Ag2NiSn (space group P4/nmm) by PBEsol (remark: without LO-TO splitting) => highest zone-center phonon frequency 203 cm-1
FePb₂C₆P₆ (space group P3̄, no. 147) by HSE06 => calculated band gap 1.5 eV
C₆H₆AlIO₂ (space group P1̄, no. 2) by rVV10 => formation energy -0.5 eV/atom
C₁₈H₁₂N₂O₂ (space group P1̄, no. 2) by HSE06+D3(BJ) => calculated smallest direct gap 1.916 eV; vs measured: C18H12N2O2 (P-1): optical gap 2.1 eV (film, UV-Vis absorption onset)
Sb₃InTe₆ (space group R3m, no. 160) by rev-vdW-DF2 => formation energy -0.2 eV/atom
FePdMn₂N (space group P4/mmm, no. 123) by MACE-MPA-0 (machine-learned potential) => elastic constant C44 78.88 GPa, Poisson's ratio (Hill average) 0.277, longitudinal speed of sound in a polycrystal 5.511 km/s, transverse speed of sound in a polycrystal 3.060 km/s, elastic Debye temperature 444.5 K
AgSO₃ (space group C2/m, no. 12) by rev-vdW-DF2 => calculated band gap 0.0 eV
CoNi3TaGe (space group P3m1) by MACE-MPA-0 (machine-learned potential) => formation energy -0.2 eV/atom
Hf4NbCN4 (space group R3m) by BEEF-vdW => density of states within about 0.2 eV of the Fermi level 0.316 states/eV per atom
Cu₂CdSiSe₂Te₂ (space group C2, no. 5) by r²SCAN => calculated smallest direct gap 0.703 eV
Sc₃Hf₃MnTeSe (space group P6̄, no. 174), ferromagnetic configuration by HSE06 => net magnetic moment 0.3 μB/atom
TiVMo₂N₄ (space group P3m1, no. 156) by rSCAN => density of states within about 0.2 eV of the Fermi level 0.461 states/eV per atom